Q: What does r2SCAN+D3(BJ) give for Pt3TiSSe7 (Pm)?
A: The volume is 21.4 Å^3/atom.

Measurements on unstrained TiO2 (P42/mnm) find a volume of 10.40 Å³/atom (diffraction).
Q: What does PET-OMAD-S (machine-learned potential) give for TiO2 (P3221) (-0.8% biaxial strain in the (0001) plane)?
A: The volume is 19.5 Å^3/atom.

Task: estimate the GGA-PBEsol result for L21-AlNi2Ti.
Answer: B0 181 GPa

Q: What does GW (G0W0@PBE) give for ZnGeO2 (Cmc21)?
A: The calculated bandgap energy is 2.19 eV.